Formula & Space group & Case & Theory & Remark & Result & observed \\
\hline
aluminum molybdenum carbide AlMoC2 & P-6m2 & - & GGA-PBEsol & - & V/N 11 Å³ per atom & - \\
hafnium molybdenum silicide HfMoSi & P3m1 & - & GGA-PBEsol & - & elastic stiffness c13 136.3 GPa; elastic stiffness c33 246.2 GPa; elastic stiffness c44 80.06 GPa; intraband plasma frequency ω_p (isotropic average) 4.246 eV; ab-plane unscreened plasma frequency 4.550 eV; intraband plasma frequency ω_p (E ∥ c) 3.561 eV & - \\
cuprite (red copper oxide) & - & - & HSE03 & - & computed energy band gap 1.8 eV & band gap 2.17 eV (0 K, direct) \\
vanadium niobium carbide VNbC & P3m1 & at the lattice parameters of TaNbC & PET-OMAD-S (machine-learned potential) & - & elastic stiffness c44 29.51 GPa; Poisson's ratio from the Hill-averaged bulk and shear moduli 0.316; polycrystalline P-wave velocity 5.462 km s⁻¹; S-wave velocity of the polycrystalline material 2.833 km s⁻¹; Debye characteristic temperature from elastic data 394.5 K & - \\
CsSbF6 & R-3 & on the lattice of CsBrF6 & PW91 & - & electron effective mass 1.03 m0 & - \\
Na3As-type trilithium phosphide & - & - & GGA-PBEsol & - & Debye characteristic temperature from elastic data 655.5 K & - \\
Ti-Ir-Al compound Ti2IrAl & P4/mmm & - & GGA-PBEsol & doubtful: the cell is unstable against strain in DFT & elastic stiffness c11 132.8 GPa; elastic stiffness c12 225.6 GPa; elastic stiffness c13 137.7 GPa; elastic stiffness c33 225.7 GPa; elastic stiffness c44 76.22 GPa & - \\
delafossite copper(I) gallium oxide & - & +3.6% uniaxial strain parallel to [0001] & GW (G₀W₀@PBE) & - & computed energy band gap 1.8 eV & unstrained CuGaO2 (R-3m): band gap 2.55 eV (powder, optical absorption) \\
Al2BInN4 & P-42m & - & LDA+SOC & - & computed lowest direct bandgap 2.076 eV & - \\
barium lead tungsten oxide BaPbW2O8 & I-4 & - & DFT-LDA & - & computed energy band gap 3.5 eV & - \\
AsB2Sb & P-4m2 & (001) biaxial strain, ε = +2.4% & GGA-PBE & - & V/N 17 Å³ per atom & - \\
AlGaNP & Pmm2 & - & PET-MAD-S 1.6 (machine-learned potential) & - & Debye characteristic temperature from elastic data 571.4 K & - \\